Simulation summary

With GFN1-xTB (tight binding), we obtain for SnSi₆CGe₆ (space group Cm) a volume of 21 Å³/atom.
Calculations on Ti₂Mo₂Ru (space group I4/mmm) (-1.2% uniaxial strain along [100]) with MACE-MPA-0 (machine-learned potential) yield an energy relative to the unstrained cell of 2.480 meV/atom and a uniaxial stress, positive in tension of -4.273 GPa.
With r²SCAN, we obtain for Cd₆LaSc (space group P4/mmm) a volume of 23 Å³/atom.
With rev-vdW-DF2, we obtain for CuInBr4 (space group C2/m) a volume of 27 Å³/atom.
With HSE, we obtain for IrCo₂PdGa₄ (space group C2/m) (R-3m order) a net magnetic moment of 0.3 μB/atom.
Calculations on CuGeO₃ (space group R3c) with MACE-MPA-0 (machine-learned potential) (remark: without LO-TO splitting) yield a highest zone-center phonon frequency of 589 cm-1. As measured, CuGeO3 (Pmma) has a highest zone-centre phonon of 879 cm⁻¹ (Raman scattering).
Calculations on Zr2Ti4GeAs2 (space group Amm2) (at 1.5 GPa) with BEEF-vdW yield a computed band gap of 0.0 eV.
With r2SCAN+D3(BJ), we obtain for HP1-SiS₂ (space group P2₁/c) a hole mass (harmonic mean over directions) of 1.501 m_e.
Calculations on InGa2 (space group I4/mmm) with GGA-PBEsol yield an elastic constant C44 of 10.32 GPa.
Calculations on CuS₂C₂O₆F₆ (space group P1̄) (-1.5% uniaxial strain along [010]) with PBE0 yield a largest spin moment on one atom of 0.789 μB.
With LAK, we obtain for YbMnIn5 (space group P4/mmm) (remark: 4f moments left out) a net magnetic moment of 0.5 μB/atom.
With GGA-PBEsol, we obtain for Fe3Si2 (space group R-3m) (-2.25% biaxial strain in the (0001) plane) (remark: doubtful) an energy relative to the unstrained cell of 20.41 meV/atom.
With r²SCAN, we obtain for Mg₄Mo₃WN₈ (space group Imm2) (-1% biaxial strain in the (001) plane) a volume of 10 Å³/atom.
Calculations on RuCo₂PdNi₄ (space group P4̄m2) with SevenNet-l3i5 (machine-learned potential) yield a lowest optical phonon at the zone centre (negative if imaginary) of 107.8 cm⁻¹.
With HSE06@PBE, we obtain for BaAl₂ZrO₆ (space group P4/mmm) a computed band gap of 3.6 eV.
With r²SCAN, we obtain for TiFeCoIn (space group F4̄3m) a lowest optical phonon at the zone centre (negative if imaginary) of 232.1 cm⁻¹.
With r²SCAN, we obtain for La2TbAg (space group I4/mmm) a computed band gap of 0.0 eV.
With r²SCAN, we obtain for Ag₄SiGeS₆ (space group P1) a density of 4.633 g/cm³, a mean distance to the nearest neighbour of 2.267 Å, a lattice constant a of 6.528 Å, a lattice constant b of 6.659 Å, a lattice constant c of 7.004 Å and a mean distance from the Ag site to its 4 nearest neighbours of 2.561 Å.
Calculations on BiBr₃ (space group P2₁/c) (+0.5% uniaxial strain along [010]) with PET-OMat-S+D3(BJ) (machine-learned potential) yield a volume of 36 Å³/atom. In experiments on unstrained BiBr3 (C2/m), the volume is 36.37 Å³/atom (diffraction).
With HSE03, we obtain for Mg₄SnSiO₈ (space group P3m1) a computed smallest direct gap of 4.508 eV.
Calculations on NiRu (space group Pm3̄m) with GGA-PBEsol yield a computed band gap of 0.0 eV.
With r2SCAN+D3(BJ), we obtain for 1T-ZrTe₂ a lattice constant a of 3.983 Å, a lattice constant c of 6.707 Å, a density of 6.243 g/cm³, a mean distance to the nearest neighbour of 2.902 Å, a shortest distance from Zr to its first shell of neighbours of 2.902 Å and a longest distance from Zr to its first shell of neighbours of 2.902 Å. As measured, ZrTe2 (P-3m1) has a = 3.952 Å (CdI2 type) and a density of 6.38 g/cm³.
Calculations on Li2ZnSn (space group F-43m) with MS0 yield a density of states within about 0.2 eV of the Fermi level of 0.107 states/eV per atom.
Calculations on TiNb₃Ga₄ (space group Pmm2) (+3% biaxial strain in the (001) plane, other dimensions held) with HSE yield a density of states within about 0.2 eV of the Fermi level of 0.348 states/eV per atom.